Simulation summary

In the lab, Sr2YNbO6 (P21/c) shows a band gap of 3.9 eV (powder, diffuse reflectance).
Q: What does BEEF-vdW give for Sr2YNbO6 (space group C2/m)?
A: The computed direct gap Eg,dir is 3.325 eV.